* cubic BaSnO3 (Pm-3m): DFT (LDA) (remark: doubtful: it includes the strain energy of another functional's geometry) formation energy -2.66 eV/atom
* orthorhombic Mo2CoNi (Pmm2, no. 25): AM05 (remark: doubtful: it includes the strain energy of another functional's geometry) formation energy -0.04 eV/atom
* cubic HfPdNiZn (F-43m, no. 216): WC (remark: doubtful: it includes the strain energy of another functional's geometry) formation energy -0.53 eV/atom
* CrIrNi (P21/m): DFT-r2SCAN formation energy -0.03 eV/atom
* PtMg3 (Pm-3m): RPA@r²SCAN formation energy -0.47 eV/atom [experiment: PtMg3 (P63cm): formation enthalpy -215.6 kJ/mol (powder, 298 K, solution calorimetry)]
* ZrScCu4Ag6 (Pmm2), 1 + 1 superlattice: DFT-PBEsol formation energy -0.07 eV/atom
* tetragonal La2ZrTiGe2 (P-4m2, no. 115): DFT-PBEsol formation energy -0.66 eV/atom
* hexagonal YSiGe (P6/mmm, no. 191), (2,2) superlattice: mBEEF (remark: doubtful: it includes the strain energy of another functional's geometry) formation energy -0.45 eV/atom
* CsKTl2Pb2 (P4mm): r²SCAN+D3(BJ) (remark: doubtful: it includes the strain energy of another functional's geometry) formation energy -0.21 eV/atom
* LuAgTe2 (P-3m1): SCAN (remark: doubtful: it includes the strain energy of another functional's geometry) formation energy -0.90 eV/atom
* tetragonal Sc2Ag2Cu2InGa (P-4m2, no. 115), (1,1) superlattice: PET-MAD-S 1.6 (machine-learned potential) formation energy -0.31 eV/atom
* triclinic Cu4SnGeS6 (P1, no. 1), (1,1) superlattice: DFT-PBEsol formation energy -0.36 eV/atom
* orthorhombic Mg2Pd3Au3 (Pmm2, no. 25), (1,1) superlattice: DFT-PBEsol formation energy -0.47 eV/atom
* hexagonal AuB2 (P6/mmm, no. 191): TM formation energy 0.65 eV/atom
* Ag2SnAsP (P2/c), 2 + 2 superlattice: DFT-PBEsol formation energy 0.09 eV/atom
* orthorhombic WCo5 (Cmmm, no. 65): DFT-r2SCAN (remark: doubtful: it includes the strain energy of another functional's geometry) formation energy 0.15 eV/atom
* trigonal SrPbH2O2ClBr (P3m1, no. 156), (1,1) superlattice: DFT-PBEsol formation energy -1.65 eV/atom
* hexagonal NbMoN2 (P6_3/mmc, no. 194): DFT-PBEsol formation energy -0.98 eV/atom
* tetragonal SrLiIn2Sn (I4mm, no. 107): DFT-PBEsol formation energy -0.44 eV/atom
* tetragonal LaYCd6 (P4/mmm, no. 123), (1,1) superlattice: AM05 (remark: doubtful: it includes the strain energy of another functional's geometry) formation energy -0.31 eV/atom
* monoclinic Ga2TeSSe (Cc, no. 9): PET-OMAD-S (machine-learned potential) formation energy -0.48 eV/atom
* MoIr3 (P63/mmc): DFT-r2SCAN formation energy -0.36 eV/atom
* tetragonal Pt4CuAuIn2 (P4/mmm, no. 123), (1,1) superlattice: TM (remark: doubtful: it includes the strain energy of another functional's geometry) formation energy -0.37 eV/atom
* Ba3STe2 (P-3m1): DFT-PBEsol formation energy -1.86 eV/atom